Computed values

PBE+D3(BJ) gives Zr4SSe6Te (space group P3m1) an average volume per atom of 24.5 Å^3/atom.

PBEsol predicts that Fe3 Mn1 (space group #221) ((001)-plane biaxial strain: +1.5%) (remark: doubtful) has an average volume per atom of 10.1 Å^3/atom.

SevenNet-0 (machine-learned potential) predicts that In1 Lu1 O3 (space group #62) has an average volume per atom of 13.0 Å^3/atom.

r2SCAN predicts that C1 Cd2 K4 S2 (space group #123) has an average volume per atom of 27.0 Å^3/atom.

r2SCAN+rVV10 predicts that Pb4HgSnS6 (space group P-3m1) has an average volume per atom of 24.8 Å^3/atom.

As measured, unstrained PdS2 (Pbca) has a volume of 18.99 Å³/atom (diffraction). PBE+D3(BJ) predicts that palladium disulfide (space group #61) (uniaxial strain ε = -2% along [001]) has an average volume per atom of 17.9 Å^3/atom.

PBEsol predicts that Ni2 O4 Zn1 (space group #227) ((111)-plane biaxial strain: +2%) has an average volume per atom of 9.9 Å^3/atom.

PET-MAD-S 1.6 (machine-learned potential) predicts that Al1 Ga1 W6 (space group #200) (uniaxial strain ε = +2.4% along [110]) has an average volume per atom of 15.5 Å^3/atom.

MACE-MPA-0 (machine-learned potential) gives Mg2CdZn3O6 (space group P3m1) (+2% biaxial strain in the (11-20) plane) an average volume per atom of 10.8 Å^3/atom.

GFN1-xTB (tight binding) gives SnSi2 (space group I-4m2) (-0.8% biaxial strain in the (110) plane) an average volume per atom of 25.0 Å^3/atom.

PBEsol gives Al3 Co6 Ta1 Ti2 (space group #25) ((001)-plane biaxial strain: +1.5%) an average volume per atom of 12.5 Å^3/atom.

PBE predicts that Al8 Ba1 La1 (space group #65) has an average volume per atom of 22.5 Å^3/atom.

MACE-MPA-0 (machine-learned potential) predicts that La1 Li1 O7 P2 (space group #119) has an average volume per atom of 10.9 Å^3/atom.

TPSS gives Cd1 S3 Zn2 (space group #156) (uniaxial strain ε = -1.2% along [1-100]) an average volume per atom of 21.6 Å^3/atom.

GFN1-xTB (tight binding) predicts that Co3 Ni1 Si8 (space group #65) (P = 4 GPa) has an average volume per atom of 13.5 Å^3/atom.

optB88-vdW predicts that Bi1 Ge1 S4 Sb1 (space group #119) has an average volume per atom of 24.3 Å^3/atom.